Calculated properties

compound  space group  functional  remark  net moment [μB per atom]  expt.
BaPd3Sn  Imma  r²SCAN  -  0.00  -
HfN6Sc8  R-3  r²SCAN  -  0.00  -
ZnIn2SeS3  P1  r²SCAN  -  0.00  -
cubic Na3SbSe4  I-43m  r2SCAN+rVV10  -  0.00  -
scheelite potassium tetraoxorhenate(VII)  -  HSE  -  0.00  -
indium(II) telluride (InTe)  P63/mmc  r2SCAN+rVV10  -  0.00  -
CdTi  P4/nmm  GGA-PBEsol  -  0.00  -
Cu2ZnGeTe4  I-42m  r2SCAN+rVV10  -  0.00  -
C3Lu2Mo2  C2/m  r²SCAN  -  0.00  -
cubic BaFeO3  -  r2SCAN+U  -  0.80  saturation moment per atom = 0.7 μB (cubic perovskite, powder, in a saturating field, magnetisation)
K2Pd3S4  Fddd  r2SCAN+rVV10  -  0.00  -
BaNd2O5Zn  I4/mcm  r²SCAN  4f moments left out  0.00  -
Al8Pd4Sr  I4/mmm  revTPSS  -  0.00  -
FeGd3O6  Cmc21  r2SCAN+rVV10  the magnetic order is undecided  0.90  -
Ba2BiTaO6  C2/m  r²SCAN  -  0.00  -
lead diselenide (PbSe2)  P63mc  optB86b-vdW  -  0.00  -
ErPtGe  Pnma  r²SCAN  4f moments left out  0.00  -
MnS4Zn3  P3m1  r²SCAN  -  0.00  -
Hf2InN  P63/mmc  r²SCAN  -  0.00  -
Al2BeTe4  I-4  r²SCAN  -  0.00  -
Au2GeP2  C2/m  r²SCAN  -  0.00  -
MgSb4Se7  P-3m1  r²SCAN  -  0.00  -
Ba3O13V4  C2/c  r2SCAN+U  -  0.00  -
B2HfNb  Amm2  r²SCAN  -  0.00  -
Pd4Al3Ge  R3  r²SCAN  -  0.00  -
NbNi2Te3  P21/m  r2SCAN+rVV10  -  0.00  -
As3Na4  Cmcm  r2SCAN+rVV10  -  0.00  -
hexagonal zinc thioindate  P-3m1  HSE06+D3  -  0.00  -
rock-salt lutetium monosulfide  Fm-3m  r²SCAN  -  0.00  -
AuK5P2  P63/mmc  r²SCAN  -  0.00  -
ScPt2  Fd-3m  r²SCAN  -  0.00  -
Sr7Tl3N2  Cmmm  r²SCAN  -  0.00  -